Computed values

LDA+SOC run on AuAgCs2Te2 [P-6m2, No. 187] finished: energy of formation = -0.65 eV/atom
MACE-MPA-0 (machine-learned potential) run on Cu2Rh [Cmcm, No. 63] finished: energy of formation = 0.06 eV/atom
MS2 run on AlNiCoTa [F-43m, No. 216] (remark: doubtful: a missing or small moment may come from starting with too little spin, or none) finished: density of states within about 0.2 eV of the Fermi level = 0.980 states/eV per atom, mean Fermi velocity = 2.176 10⁵ m/s
PBEsol+SOC run on TaMnRhPt [Pmmm], spins parallel finished: net moment = 0.53 μB/atom
r2SCAN+D4 run on AlGaSe3 [Cmc2_1, No. 36], -1.2% isotropic strain within the (010) plane finished: computed band gap = 2.27 eV
MS0 run on PdZrMg [P-62m, No. 189] finished: volume = 18.9 Å³/atom
HLE16 run on CS2 [P4_2/mnm, No. 136], 4 GPa (remark: doubtful) finished: hole mass (harmonic mean over directions) = 0.968 m_e
HSE06+BSE run on C5H8F4N2O [C2/c, No. 15], +0.75% isotropic strain within the (001) plane finished: binding energy of the lowest direct exciton = 3.236 eV, refractive index at 589 nm with excitons = 1.610
BEEF-vdW run on vysotskite (PdS) [P4_2/m, No. 84], uniaxially strained by +2.4% along [100] finished: computed band gap = 0.00 eV; vs experimental value: unstrained PdS (P42/m): optical gap 1.6 eV (at an unstated temperature)
r2SCAN run on GaRhCr [P3m1, No. 156] finished: density of states within about 0.2 eV of the Fermi level = 0.605 states/eV per atom, spin polarisation near the Fermi level = 61.88 %, shear modulus (Hill average) = 65.18 GPa, Young's modulus (Hill average) = 172.2 GPa, elastic constant C11 = 276.0 GPa, elastic constant C12 = 137.5 GPa
BEEF-vdW run on 1T-TaSe2 [P-3m1] finished: elastic constant C13 = 0.10 GPa, elastic constant C33 = 9.82 GPa, elastic constant C44 = 3.95 GPa, Poisson's ratio (Hill average) = 0.170
HSE06 run on Pt2Mo [Immm, No. 71], 4 GPa finished: volume = 14.7 Å³/atom; vs experimental value: Pt2Mo (Immm) at ambient pressure: volume 14.77 Å³/atom (diffraction)
PET-MAD-S 1.6 (machine-learned potential) run on ZnHg5Se5Te [P3, No. 143], +2% isotropic strain within the (0001) plane finished: volume = 30.1 Å³/atom
r2SCAN run on CdSnP2 [Amm2] finished: density of states within about 0.4 eV of the Fermi level = 0.125 states/eV per atom, energy relative to the I-42d order = 82.12 meV/atom
PBEsol run on HgAu2GeS4 [I-42m, No. 121] (remark: without LO-TO splitting) finished: top optical phonon = 341 cm-1
HSE06+D3 run on CH6F6N3As [R-3m] finished: density = 2.505 g/cm³, mean distance to the nearest neighbour = 1.327 Å, lattice constant a = 8.395 Å, lattice constant c = 16.23 Å, mean distance from the As site to its 6 nearest neighbours = 1.741 Å
r2SCAN50 run on thortveitite-type Sc2Ge2O7, 6 GPa finished: computed smallest direct gap = 10.05 eV, median energy of the optical transitions = 14.90 eV
PBEsol run on Cu2Co5Ru [P-6m2, No. 187] finished: lattice constant a = 2.507 Å, lattice constant c = 16.33 Å, density = 9.770 g/cm³, mean distance to the nearest neighbour = 2.447 Å
SevenNet-0 (machine-learned potential) run on MnCuO2 [P-1, No. 2], -2% isotropic strain within the (001) plane finished: energy relative to the unstrained cell = 4.597 meV/atom, mean in-plane stress, positive in tension = -3.184 GPa
MACE-MPA-0 (machine-learned potential) run on RhScSi [Pnma, No. 62] finished: volume = 16.2 Å³/atom
r2SCAN run on MnP-type MoAs, uniaxially strained by +1.5% along [010] finished: lattice constant a = 6.012 Å, lattice constant b = 3.431 Å, lattice constant c = 6.351 Å, density = 8.665 g/cm³, mean distance to the nearest neighbour = 2.536 Å, shortest distance from As to its first shell of neighbours = 2.536 Å
MGGAC run on Cd5FeY [P4/mmm, No. 123], +1.6% isotropic strain within the (110) plane (remark: not the ground state) finished: density of states within about 0.4 eV of the Fermi level = 0.641 states/eV per atom, largest spin moment on one atom = 2.915 μB
r2SCAN run on AuNaRb2H6 [I4/mmm, No. 139] finished: volume = 17.4 Å³/atom
PBEsol run on PdIrFe4Si2 [P-4m2, No. 115] (remark: doubtful) finished: magnetocrystalline anisotropy (positive for an easy axis) = 0.030 meV/atom, magnetocrystalline anisotropy per volume (positive for an easy axis) = 0.395 MJ/m³
r2SCAN+rVV10 run on CdGeI4 [C2/m, No. 12] finished: volume = 35.9 Å³/atom
r2SCAN run on PdSr2H4 [I4/mmm, No. 139] finished: hole mass (harmonic mean over directions) = 0.924 m_e, shear modulus (Hill average) = 21.33 GPa, Young's modulus (Hill average) = 54.48 GPa, elastic constant C11 = 85.14 GPa, elastic constant C12 = 14.31 GPa
r2SCAN+D3(BJ) run on C3H3IO2 [Cmce, No. 64], 1 GPa (remark: doubtful) finished: hole mass (harmonic mean over directions) = 2.663 m_e
evGW@r2SCAN run on MgPb3Se4 [I4/mmm, No. 139] finished: computed band gap = 0.90 eV
WC run on TiYF6 [Fm-3m, No. 225], +1% isotropic strain within the (110) plane finished: density of states within about 0.2 eV of the Fermi level = 0.746 states/eV per atom, spin polarisation near the Fermi level = 100 %, largest spin moment on one atom = 0.801 μB
r2SCAN+D3(BJ) run on C8H4N2S2 [P21/c], at 6 GPa finished: hole mass (harmonic mean over directions) = 1.615 m_e
SevenNet-0 (machine-learned potential) run on ZrBa2S2Te2 [I4/mmm, No. 139] finished: elastic constant C44 = 6.07 GPa, Poisson's ratio (Hill average) = 0.347, longitudinal speed of sound in a polycrystal = 3.336 km/s, transverse speed of sound in a polycrystal = 1.613 km/s, elastic Debye temperature = 169.4 K
LDA run on InAu6Ca2 [Fm-3m, No. 225] (remark: doubtful: it includes the strain energy of another functional's geometry) finished: energy of formation = -0.41 eV/atom